Simulation summary

| Compound | Symmetry | System | Functional | Remark | Result | experimental value |
|---|---|---|---|---|---|---|
| eta carbide (Fe<sub>2</sub>C) | - | ferromagnetic | MS2 | - | density of states N(E) averaged over approximately E<sub>F</sub> ± 0.2 eV 0.642 states/eV per atom; electron spin polarization in an energy window around E<sub>F</sub> -55.23 %; maximum spin magnetic moment on a single atom 1.808 Bohr magnetons | - |
| Hf2SiN4 | Imma | - | PBEsol | - | mass density 9.158 g/cm3; avg. NN distance r<sub>NN</sub> 1.994 angstrom; unit-cell edge length a 5.867 angstrom; unit-cell parameter b 6.255 angstrom; c lattice constant 8.718 angstrom; average distance from the Hf site to its first coordination shell 2.109 angstrom | - |
| YIn<sub>3</sub>N<sub>4</sub> | Pm-3m | - | LDA | - | bulk modulus 184 GPa | - |
| Ga2AlPAs2 | P3m1 | +2.4% uniaxial strain along [0001], other dimensions held | PBE | - | min. optical phonon freq. at Γ (imag. as negative) 62.10 1/cm | - |
| TaSiC<sub>2</sub> | P3m1 | - | PET-OMat-S (machine-learned potential) | - | C<sub>44</sub> 46.19 GPa; polycrystalline Poisson's ratio ν (Hill average) 0.311; polycrystalline longitudinal sound velocity 6.216 km/s; transverse elastic wave velocity in the polycrystal 3.258 km/s; θ<sub>D</sub> from the mean sound velocity 469.0 K | - |
| wurtzite indium phosphide | P6<sub>3</sub>mc | (11-20) in-plane biaxial strain of -2% | HSE06@PBE | - | computed smallest valence-to-conduction band gap at the same k-point 1.525 eV | InP (P63mc): band gap 1.42 eV (nanostructure, 300 K, photoluminescence) |
| GeSi2O6 | C2 | +1.2% uniaxial strain along [100] | PBE | - | longest Si bond length in the first coordination shell 1.637 angstrom; mean transverse strain ε<sub>trans</sub> -0.216 % | - |
| ReWS<sub>4</sub> | P-6m2 | - | PBE+D3(BJ) | - | cell volume per atom 17.2 Å3/atom | - |
| ScSbSe<sub>2</sub>Te | R3m | - | PET-OMAD-S+D3(BJ) (machine-learned potential) | - | bulk modulus 52 GPa | - |
| rutile ZnF2 | P42/mnm | - | PBEsol | - | computed smallest valence-to-conduction band gap at the same k-point 3.353 eV | band gap 7.0 eV |
| Mo3ReS8 | P-6m2, No. 187 | - | PBE | doubtful: it includes the strain energy of another functional's geometry | E<sub>f</sub> -0.72 eV per atom | - |
| La<sub>3</sub>Ag<sub>3</sub>Si<sub>2</sub>Ge | P-6 | (0001) in-plane biaxial strain of +1% | r2SCAN | - | lattice strain perpendicular to the (0001) planes -0.791 % | - |
| GaAl | Cmmm | - | PBEsol | doubtful: the k-mesh, or the interpolation on it, may be too coarse | density of states N(E) averaged over approximately E<sub>F</sub> ± 0.2 eV 0.410 states/eV per atom; average Fermi velocity 14.61 10⁵ m/s | - |
| W<sub>3</sub>MoS<sub>7</sub>Se | P3m1 | (0001) in-plane biaxial strain of +1% | PBE+D3(BJ) | - | unit-cell edge length a 3.200 angstrom; c lattice constant 24.33 angstrom; mass density 7.320 g/cm3; avg. NN distance r<sub>NN</sub> 2.423 angstrom; shortest W–X distance (X in the first shell) 2.409 angstrom; longest W bond length in the first coordination shell 2.527 angstrom | - |
| LiBiZr2O6 | P4/mmm | - | PBEsol | doubtful: it includes the strain energy of another functional's geometry | E<sub>f</sub> -2.59 eV per atom | - |
| NbWO<sub>4</sub> | Pmn2<sub>1</sub> | (001) in-plane biaxial strain of +3.6%, no out-of-plane cell relaxation | PBEsol | - | computed band gap 0.00 eV | - |
| LuTaO4 | Pnc2 | - | r²SCAN+rVV10 | doubtful: it relaxed to a cell whose proportions differ from the given one's by over 8% | E<sub>f</sub> -3.57 eV per atom | - |
| TaTi5C4Si2 | P-3m1 | - | PBE | - | computed band gap 0.00 eV | - |
| Zr2CoNiSi4 | Pm | -0.75% biaxial strain in the (001) plane | PBEsol | - | longest Ni bond length in the first coordination shell 2.582 angstrom; lattice strain perpendicular to the (001) planes 0.600 % | - |
| In2Ga2SeTe3 | Fmm2 | - | PET-OMAD-S (machine-learned potential) | - | min. optical phonon freq. at Γ (imag. as negative) -29.93 1/cm | - |
| CrCoBr<sub>4</sub> | Cmmm | P = 2 GPa | PBEsol | - | unit-cell edge length a 8.192 angstrom; unit-cell parameter b 8.405 angstrom; c lattice constant 3.753 angstrom; mass density 5.533 g/cm3; avg. NN distance r<sub>NN</sub> 2.491 angstrom | - |
| GeSi<sub>3</sub>O<sub>8</sub> | C2/m | (100) in-plane biaxial strain of -1.5% | PBE | doubtful | energy relative to the unstrained structure 6.523 meV per atom | - |
| CdZnSe2 | P3m1 | - | Stillinger-Weber (force field) | - | bulk modulus 60 GPa | - |
| TiMoC | I-4m2 | - | PET-OMat-S (machine-learned potential) | - | Hill-averaged shear modulus G<sub>H</sub> 67.84 GPa; Young's modulus (Voigt–Reuss–Hill average) 181.8 GPa; C<sub>11</sub> 399.3 GPa; C<sub>12</sub> 138.7 GPa; C<sub>13</sub> 121.9 GPa; C<sub>33</sub> 219.5 GPa | - |